Computed values

formula & symmetry & case & functional & remark & result & experimental value \\
\hline
GeHSn & - & 2D slab, outermost H replaced by Cl & PBE & - & ⟨d$_{NN}$⟩ 2.409 Å; vertical distance between the top and bottom atoms 11.25 Å; substituent–host NN distance in the slab 2.189 Å & - \\
C$_2$NbSc & R$\bar{3}$m & (11$\bar{2}$0) surface plane, 8.0 Å thick & PBE & - & ⟨d$_{NN}$⟩ 2.169 Å; vertical distance between the film's topmost and bottommost nuclei 6.368 Å; shortest interatomic distance 2.068 Å & - \\
Co$_2$ScSi$_2$ & I4/mmm & Pt$_{\mathrm{Co}}$, 1 in every 10 substituted & PBEsol & - & DOS within ~0.4 eV of E$_F$ 0.556 states/eV per atom & - \\
CdMnBr3Cl & - & sheet & WC & doubtful & electron affinity χ 4.07 eV & - \\
CMo & P6$_3$/mmc & (10$\bar{1}$0) surface plane, 5.0 Å thick & PBEsol & - & workfunction 4.63 eV & CMo (phase not stated): work function = 3.8 eV \\
FeNi$_6$Pt & P4/mmm & V$_{\mathrm{Ni}}^{0}$ (next to 8 Ni and 4 Pt), 32-atom cell, chemical potentials of the pure elements & PBEsol & - & E$_f$ 1.45 eV & - \\
Ga4Al2PN5 & C2 & - & r2SCAN & - & D$_{calc}$ 4.847 g cm⁻³; ⟨d$_{NN}$⟩ 1.969 Å; lattice parameter a 4.652 Å; b-axis length 13.76 Å; unit-cell parameter c 4.643 Å; conventional-cell β 90.42 degrees & - \\
Ge$_2$NbTi & Cmmm & (010) surface plane, 9.4 Å thick & PET-OMat-S (machine-learned potential) & - & surface energy σ 0.90 J m⁻² & - \\
N$_2$OSiTi & Cc & (010) surface plane, 11.6 Å thick & PBE & doubtful: it includes the strain energy of another functional's geometry & surface energy σ 1.49 J m⁻² & - \\
Mo$_2$S$_5$Se$_3$W$_2$ & P3m1 & V$_{\mathrm{W}}^{0}$ (site 1 of 2), 36-atom supercell & LDA & doubtful & total magnetization of the cell 0.000 μB & - \\
gaspéite (CNiO$_3$) & - & Zn$_{\mathrm{Ni}}$, 1 in every 8 substituted & HSEsol & - & calculated maximum bandgap in the neighbourhood of the Fermi energy 5.014 eV; calculated HOMO-LUMO gap 5.014 eV; total magnetization of the cell 2 μB; highest spin magnetic moment among all atomic sites 1.735 μB & - \\
α-GeTe & R3m & - & PBE & - & volume 28.2 Å³ per atom & GeTe (Fm-3m): volume = 27.16 Å³/atom (diffraction) \\
AuCoCuPt & Pmm2 & (110) surface plane, 4.4 Å thick & PBE & - & calculated energy band gap 0.00 eV & - \\
ordered In$_{0.5}$Ga$_{1.5}$O$_3$ & Cm & Si$_{\mathrm{Ga}}$ (site 2 of 3), Si doping level: 8.33% & PBE & - & lattice parameter a 12.84 Å; b-axis length 3.177 Å; unit-cell parameter c 5.992 Å; average distance from the impurity site to the 4 nearest atoms 1.670 Å; volumetric strain based on volume per atom 0.397 % & - \\
NbSi$_4$Ti & F222 & (110) surface plane, 8.3 Å thick & PBEsol & - & calculated energy band gap 0.00 eV & - \\
O$_8$ScTa$_2$Y & P2 & - & r2SCAN & doubtful & orientationally averaged effective hole mass (harmonic average) 2.601 m_0 & - \\
ZrTiSi4 & Amm2 & (010) surface, 7.2 Å film & PBE & - & DOS within ~0.2 eV of E$_F$ 0.646 states/eV per atom & - \\
Co$_3$GeHfSi$_3$Ti & Pm & - & MACE-MPA-0 (machine-learned potential) & doubtful: it relaxed to a cell whose proportions differ from the given one's by over 8% & volume 13.6 Å³ per atom & - \\
CNTaZr & R3m & (11$\bar{2}$0) surface plane, 8.0 Å thick & PBE & - & surface energy σ 2.81 J m⁻² & - \\
Si$_2$V & Fddd & (001) surface plane, 12.5 Å thick & PBE & - & DOS within ~0.2 eV of E$_F$ 0.725 states/eV per atom & - \\
CuPt-ordered InP$_{0.5}$As$_{0.5}$ & - & (11$\bar{2}$0) surface plane, 6.3 Å thick & PW91 & - & ionisation energy 5.10 eV & - \\
Ni$_2$Si$_2$Y & I4/mmm & (100) surface plane, 5.9 Å thick & r2SCAN & - & workfunction 4.21 eV & - \\
Hf3SSe5 & Cm & sheet, 3 layers & PBE+D3(BJ) & - & ionisation energy 5.50 eV & - \\
As$_2$In$_3$Sb & P3m1 & (11$\bar{2}$0) surface plane, 8.8 Å thick & HSE06 & - & electron affinity χ 3.77 eV & - \\
AgAu$_3$Hg$_4$I$_4$Te$_4$ & Pm & - & PBEsol & - & orientationally averaged effective hole mass (harmonic average) 0.248 m_0 & - \\
chalcopyrite AgGaS$_2$ & I$\bar{4}$2d & (110) surface plane, 10.0 Å thick & r2SCAN & doubtful: it includes the strain energy of another functional's geometry & surface energy σ 0.44 J m⁻² & - \\
ordered In$_{0.5}$Al$_{0.5}$Sb & R3m & (11$\bar{2}$0) surface plane, 6.8 Å thick & revTPSS & - & ionisation energy 4.82 eV & - \\
As$_2$Ga$_3$Sb & Imm2 & (100) surface plane, 8.3 Å thick & PBE & - & calculated direct gap E$_g$,dir 1.109 eV & - \\
TaWMoS6 & - & P substituting for S (next to 1 Ta and 2 W) in a sheet, 1 in 30 & r2SCAN & - & workfunction 5.94 eV & - \\
HgSe$_3$Te$_2$Zn$_4$ & R3m & - & Stillinger-Weber (force field) & - & volume 25.8 Å³ per atom & - \\
zinc blende AlN & - & (110) surface plane, 18.6 Å thick & MEAM (force field) & - & surface energy σ 1.80 J m⁻² & - \\
Mn2AlAs & P21 & - & PBE & - & enthalpy of formation -0.21 eV atom⁻¹ & - \\